First-principles data

TiCu [P-6m2] (at 10 GPa) was studied in SCAN, where its DOS within ~0.2 eV of E_F equals 0.907 states/eV per atom and its mean carrier speed at the Fermi energy equals 3.369 10⁵ m/s.

Within PBE, B2 ScAl [Pm-3m] (constrained to the ScPt lattice) is found to have a DOS within ~0.2 eV of E_F of 0.373 states/eV per atom, a Hill shear modulus of 51.28 GPa, an aggregate Young's modulus Y (VRH) of 131.4 GPa, an elastic modulus C11 of 120.0 GPa, an elastic modulus C12 of 90.03 GPa and an elastic modulus C44 of 109.2 GPa.

B2 PtZr was studied in PBE, where its DOS within ~0.2 eV of E_F equals 1.012 states/eV per atom and its mean carrier speed at the Fermi energy equals 5.538 10⁵ m/s.

Zr3NbC4 [R-3m] (+2% biaxial strain in the (0001) plane, other dimensions held) was studied in PBEsol, where its DOS within ~0.2 eV of E_F equals 0.278 states/eV per atom, its E_strain equals 17.91 meV per atom and its mean in-plane stress (negative in compression) equals 11.40 GPa.

Within PBE, Au2Ni3Sn2 [Cm] (-0.8% uniaxial strain along [010]) is found to have a DOS within ~0.2 eV of E_F of 0.652 states/eV per atom, an E_strain of 0.255 meV per atom and an axial stress under uniaxial loading (tensile positive) of -0.544 GPa.

Within r2SCAN, FeCo2Ni intermetallic [P4/mmm] is found to have a DOS within ~0.2 eV of E_F of 0.703 states/eV per atom, a DOS spin polarization near E_F of -60.41 % and a largest local magnetic moment (spin contribution) of 2.918 μB.

Within PBE, YPt2 [Fd-3m] is found to have a DOS within ~0.2 eV of E_F of 0.583 states/eV per atom.

Ce3Al intermetallic [Pm-3m] was studied in PBE, where its DOS within ~0.2 eV of E_F equals 3.032 states/eV per atom and its mean carrier speed at the Fermi energy equals 1.404 10⁵ m/s.

Within PBE, ZrTaTi2Si4 (zirconium tantalum titanium silicide) [Pmm2] (under 6 GPa) is found to have a DOS within ~0.2 eV of E_F of 0.519 states/eV per atom.

Within SCAN, SrGa2 [P6/mmm] (-4.5% uniaxial strain along [1-100], other dimensions held) is found to have a DOS within ~0.2 eV of E_F of 0.382 states/eV per atom, a mean carrier speed at the Fermi energy of 6.283 10⁵ m/s and an axial stress under uniaxial loading (tensile positive) of -6.378 GPa.

Within LDA, TiReS4 (titanium rhenium sulfide) [P-6m2] (constrained to the TiReSe4 lattice) is found to have a DOS within ~0.2 eV of E_F of 0.565 states/eV per atom and a largest local magnetic moment (spin contribution) of 0.000 μB.

HfMoN2 (hafnium molybdenum nitride) [P-6m2] was studied in PBEsol, where its DOS within ~0.2 eV of E_F equals 0.426 states/eV per atom and its mean carrier speed at the Fermi energy equals 4.890 10⁵ m/s.

purple plague (AuAl2) [Fm-3m] was studied in r2SCAN, where its DOS within ~0.2 eV of E_F equals 0.294 states/eV per atom, its mean carrier speed at the Fermi energy equals 11.26 10⁵ m/s, its Hill shear modulus equals 45.53 GPa, its aggregate Young's modulus Y (VRH) equals 121.2 GPa, its elastic modulus C11 equals 162.0 GPa and its elastic modulus C12 equals 98.22 GPa.

Within PBEsol, WVO4 [Cmmm] is found to have a DOS within ~0.2 eV of E_F of 0.497 states/eV per atom, a DOS spin polarization near E_F of 47.42 % and a largest local magnetic moment (spin contribution) of 1.578 μB.

ordered W0.5Mo0.5N [P3m1] was studied in PBE, where its DOS within ~0.2 eV of E_F equals 0.669 states/eV per atom.

Within revTPSS, AuSn8Sb (gold tin antimonide) [C222] is found to have a DOS within ~0.2 eV of E_F of 0.486 states/eV per atom.

Cu3Au-type TaIr3 ((001) in-plane biaxial strain of +1.5%) was studied in LDA, where its DOS within ~0.2 eV of E_F equals 0.394 states/eV per atom and its mean carrier speed at the Fermi energy equals 5.875 10⁵ m/s.

TaWMo2 intermetallic [P2/m] (under biaxial strain of +2% in the (001) plane, other dimensions fixed) was studied in r2SCAN, where its DOS within ~0.2 eV of E_F equals 0.395 states/eV per atom, its mean carrier speed at the Fermi energy equals 7.268 10⁵ m/s, its E_strain equals 23.25 meV per atom and its mean in-plane stress (negative in compression) equals 11.02 GPa.

Within rev-vdW-DF2, Cr2PBr2I [Pmm2] (under +4.5% shear between [100] and [001]) is found to have a DOS within ~0.2 eV of E_F of 0.318 states/eV per atom, a DOS spin polarization near E_F of 99.92 %, a largest local magnetic moment (spin contribution) of 3.212 μB, an E_strain of 1.324 meV per atom and a τ of 0.379 GPa.

ordered In0.5Ga0.5As0.5Sb0.5 [P3m1] ((0001) in-plane biaxial strain of -2.4%) was studied in LDA, where its DOS within ~0.2 eV of E_F equals 0.156 states/eV per atom and its mean carrier speed at the Fermi energy equals 3.475 10⁵ m/s.

NbHfSiGe [Pmmm] (constrained to the NbTiSiGe lattice) was studied in PBEsol, where its DOS within ~0.2 eV of E_F equals 0.532 states/eV per atom and its mean carrier speed at the Fermi energy equals 5.437 10⁵ m/s.

Within LDA (VWN), TaPtSe4 (tantalum platinum selenide) [C2/m] is found to have a DOS within ~0.2 eV of E_F of 0.557 states/eV per atom.

Within WC, NbW2C2N [P3m1] (under biaxial strain of +3% in the (0001) plane, other dimensions fixed) is found to have a DOS within ~0.2 eV of E_F of 0.243 states/eV per atom.

Within optB86b-vdW, ReRu [Pm-3m] is found to have a DOS within ~0.2 eV of E_F of 1.770 states/eV per atom, a mean carrier speed at the Fermi energy of 3.893 10⁵ m/s, a DOS spin polarization near E_F of 5.53 % and a largest local magnetic moment (spin contribution) of 0.244 μB.

Within LAK, ordered Sn0.625Si0.375 [P3m1] (under biaxial strain of +1.5% in the (0001) plane, other dimensions fixed) is found to have a DOS within ~0.2 eV of E_F of 0.097 states/eV per atom.

LiAuAsCl [Pmmn] was studied in r²SCAN+SOC (remark: doubtful: the k-mesh, or the interpolation on it, may be too coarse), where its DOS within ~0.2 eV of E_F equals 0.132 states/eV per atom.

β-cobalt was studied in PBE, where its DOS within ~0.2 eV of E_F equals 1.126 states/eV per atom, its mean carrier speed at the Fermi energy equals 3.845 10⁵ m/s, its DOS spin polarization near E_F equals -73.45 % and its largest local magnetic moment (spin contribution) equals 1.698 μB. Measurements on Co (cubic close-packed (fcc), nanocrystalline, Fm-3m) find an ordered moment of 1.8 μB (film, 21.6 nm, for Co, 300 K, SQUID magnetometry).

Ba2BiTaO6 (barium bismuth tantalum oxide) [P4/mmm] was studied in revTPSS, where its DOS within ~0.2 eV of E_F equals 0.106 states/eV per atom.

AuLi2F3 [I4/mmm] was studied in PBE, where its DOS within ~0.2 eV of E_F equals 0.124 states/eV per atom.

Within r2SCAN, Zr2PtAg intermetallic [P4/mmm] is found to have a DOS within ~0.2 eV of E_F of 0.937 states/eV per atom and a mean carrier speed at the Fermi energy of 3.951 10⁵ m/s.

Within PBEsol, Zr4CN3 [Pm-3m] ((001) in-plane biaxial strain of -2.4%) is found to have a DOS within ~0.2 eV of E_F of 0.277 states/eV per atom, an E_strain of 30.27 meV per atom and a mean in-plane stress (negative in compression) of -17.82 GPa.

Within LAK, Nb2AsP [Imm2] (-1.5% biaxial strain in the (001) plane) is found to have a DOS within ~0.2 eV of E_F of 0.148 states/eV per atom.